Calculated properties

We ran N12-SX on NbO (niobium monoxide) (Pm-3m, No. 221) and found that its calculated bandgap is 0.00 eV. In experiments on it, the band gap is 0 eV (a metal, no gap).

We ran DFT-PBEsol on CoNi5 intermetallic (P2/m, No. 10) (+0.5% biaxial strain in the (100) plane) and found that its calculated bandgap is 0.00 eV.

We ran hybrid DFT (HSE06) on Ruddlesden-Popper Sr2SnO4 (I4/mmm) (at 3 GPa) and found that its calculated bandgap is 4.75 eV. Experimentally, Sr2SnO4 (Cmce) at ambient pressure has an optical gap of 4.6 eV (roughly, at an unstated temperature, by optical absorption).

We ran DFT (r2SCAN) on AlAgMo2O8 (aluminum silver molybdenum oxide) (P-3m1, No. 164) (on the lattice of ScAgMo2O8) and found that its calculated bandgap is 3.45 eV.

When Ti2GaC (titanium gallium carbide) (R3m, No. 160) is calculated with DFT (r2SCAN), the calculated bandgap is 0.00 eV.

We ran hybrid DFT (HSE06) on CePd2Al3In5 intermetallic (Cm, No. 8) (-3% biaxial strain in the (100) plane) and found that its calculated bandgap is 0.00 eV.

When TlGaSeTe (R3m, No. 160) is calculated with HSE06+D3(BJ), the calculated bandgap is 0.16 eV.

We ran PBEsol+D3 on In4GaAlSb6 (Cm) and found that its calculated bandgap is 0.00 eV.

When Sc2ZrTiCo4 intermetallic (P4/mmm, No. 123) (+1.2% biaxial strain in the (100) plane) is calculated with DFT (r2SCAN) (remark: doubtful), the calculated bandgap is 0.00 eV.

When Ba4Zn2Al intermetallic (R-3m, No. 166) is calculated with DFT (r2SCAN), the calculated bandgap is 0.00 eV.

We ran r2SCAN+D3(BJ) on C3H3IN2O3 (P21/m) and found that its calculated bandgap is 3.02 eV.

When As (P42/mnm) is calculated with sX-LDA, the calculated bandgap is 0.00 eV. When As (grey amorphous) is measured, the band gap is 1.2 eV (300 K).

We ran WC on Ba4Zn3Al intermetallic (Pmm2, No. 25) and found that its calculated bandgap is 0.00 eV.

When In4Ga2AlP7 (R3m) (+1% uniaxial strain along [1-100]) is calculated with hybrid DFT (HSE06), the calculated bandgap is 1.52 eV.

We ran DFT-PBEsol on Ti2VPd12 intermetallic (I4/m, No. 87) and found that its calculated bandgap is 0.00 eV.

We ran hybrid DFT (HSE06) on In3Al2N2P3 (R3m, No. 160) (-1% biaxial strain in the (0001) plane) and found that its calculated bandgap is 0.00 eV.

When C6H5N3OS (P21, No. 4) (at 4 GPa) is calculated with r2SCAN+D3(BJ), the calculated bandgap is 2.64 eV.

When Cs4NaLiB2P4 (Cm, No. 8) is calculated with evGW0@r2SCAN, the calculated bandgap is 3.25 eV.

When tetragonal lead(II) oxide (+1% uniaxial strain along [110]) is calculated with DFT (r2SCAN), the calculated bandgap is 1.56 eV. In experiments on unstrained PbO (tetragonal, P4/nmm), the band gap is 1.9 eV (indirect).

When ReSTe (F-43m, No. 216) (+1.5% uniaxial strain along [110]) is calculated with optB88-vdW, the calculated bandgap is 0.00 eV.

We ran DFT-PBEsol on Mn3Si (trimanganese silicide) (Pm-3n, No. 223) (at 4 GPa) and found that its calculated bandgap is 0.00 eV. When Mn3Si (Fm-3m) at ambient pressure is measured, the band gap is 0 eV (a metal, no gap).

When Zr3NbAl2C2 (zirconium niobium aluminum carbide) (P3m1, No. 156) (on the lattice of Zr3NbIn2C2) is calculated with DFT (LDA), the calculated bandgap is 0.00 eV.

We ran TM on WSn2Se6 (tungsten tin selenide) (P-6m2, No. 187) and found that its calculated bandgap is 0.00 eV.

We ran HSE03 on TaRuCoGa intermetallic (F-43m, No. 216) and found that its calculated bandgap is 0.00 eV.

We ran mBEEF on BaMgAu intermetallic (P4/nmm, No. 129) and found that its calculated bandgap is 0.00 eV.

We ran hybrid DFT (HSE06) on Ga4AlPN6 (R3, No. 146) (on the lattice of Ga4AlBN6) and found that its calculated bandgap is 2.58 eV.

When LiFeBr2I2 (C2, No. 5) is calculated with HSEsol, the calculated bandgap is 2.60 eV.

When Pt5Cu3 intermetallic (Cmmm, No. 65) is calculated with HSE12s, the calculated bandgap is 0.00 eV.

When C10H10Br4N2Zn (P21/c, No. 14) (on the lattice of C10H10Cl4N2Zn) is calculated with CAM-B3LYP, the calculated bandgap is 5.72 eV.

When Sn3PtS7Te (R3m, No. 160) (+2% uniaxial strain along [0001]) is calculated with hybrid DFT (HSE06), the calculated bandgap is 1.19 eV.

We ran DFT (LDA) on As2S3 (Pnma) and found that its calculated bandgap is 1.00 eV. In experiments on As2S3 (monoclinic alpha (orpiment), P21/c), the band gap is 2.7 eV (optical absorption).

When YSi2 (yttrium disilicide) (P6/mmm, No. 191) (-2% uniaxial strain along [0001]) is calculated with hybrid DFT (HSE06), the calculated bandgap is 0.00 eV. In experiments on unstrained YSi2 (phase not stated), the band gap is 0 eV (metallic, no gap).